First-principles data

BaSr3O4 (Pm-3m) by r2SCAN+SOC → V/N 18.4 Å³/atom
PdMn (P4/mmm, no. 123) by DFT-r2SCAN → V/N 14.9 Å³/atom [experimental value: volume = 14.84 Å³/atom (diffraction)]
ordered ZnSe0.125Te0.875 (R3m, no. 160) by DFT-r2SCAN → V/N 27.8 Å³/atom
CrCoGe (P-62m) by DFT-r2SCAN (remark: doubtful: it relaxed to a cell whose proportions differ from the given one's by over 8%) → V/N 13.0 Å³/atom [experimental value: CrCoGe (P63/mmc): volume = 12.43 Å³/atom (300 K, diffraction)]
Ru2Ni3Al3Si2 (Amm2), +2% biaxial strain in the (001) plane by HISS → V/N 12.1 Å³/atom
Ti2NbCo6Ni3 (R3m, no. 160) by DFT-PBEsol → V/N 11.3 Å³/atom
ZrW2AlC2 (P63/mmc, no. 194) by DFT-r2SCAN → V/N 13.1 Å³/atom
IrPd2AgO6 (R3, no. 146) by DFT-PBEsol → V/N 11.6 Å³/atom
La3Ni2O6 (I4/mmm), at 2 GPa by DFT-PBEsol → V/N 13.2 Å³/atom [experimental value: La3Ni2O6 (I4/mmm) at ambient pressure: volume = 13.83 Å³/atom (298 K, diffraction)]
ordered CdS0.5Se0.5 (I41/amd, no. 141) by DFT-r2SCAN → V/N 21.7 Å³/atom
Pb2Mg2SSe3 (P4mm) by DFT-PBEsol → V/N 24.0 Å³/atom
Ga2P2SnO8 (P-3, no. 147) by rev-vdW-DF2 → V/N 14.9 Å³/atom
LaAsO4 (I41/a, no. 88) by MACE-MPA-0 (machine-learned potential) → V/N 13.7 Å³/atom
V2GaC (P63/mmc, no. 194), (0001) biaxial strain, ε = +2% by DFT-PBEsol → V/N 11.9 Å³/atom
Sc4C3 (I-43d, no. 220), (001) biaxial strain, ε = +1.5% by DFT-r2SCAN → V/N 13.7 Å³/atom
XeF4 (I4/m, no. 87), pressure: 4 GPa by PET-OMAD-S+D3(BJ) (machine-learned potential) → V/N 13.5 Å³/atom
Ag2HgSiS3Te (Cm, no. 8), (010) biaxial strain, ε = +1% by DFT-HSE06 → V/N 24.8 Å³/atom
orthorhombic NaBF4, uniaxial strain ε = -1.2% along [001] by MACE-MPA-0+D3(BJ) (machine-learned potential) → V/N 12.0 Å³/atom [experimental value: unstrained NaBF4 (Cmcm): volume = 12.11 Å³/atom (diffraction)]
MgLaYO4 (Aem2, no. 39) by DFT-r2SCAN → V/N 13.0 Å³/atom
Co2Pd2Cu (I4mm, no. 107) by DFT-r2SCAN → V/N 12.7 Å³/atom
La3Rh4Ge4 (Immm), -1.5% biaxial strain in the (001) plane by PET-OMAD-S (machine-learned potential) → V/N 19.6 Å³/atom
TiV4Nb (F-43m, no. 216) by DFT-PBEsol → V/N 14.5 Å³/atom
CaSn2Cd3O6 (P4mm, no. 99) by r2SCAN+D3(BJ) → V/N 18.3 Å³/atom
YPd2Al (P63/mmc), +1% biaxial strain in the (0001) plane by BLYP → V/N 20.1 Å³/atom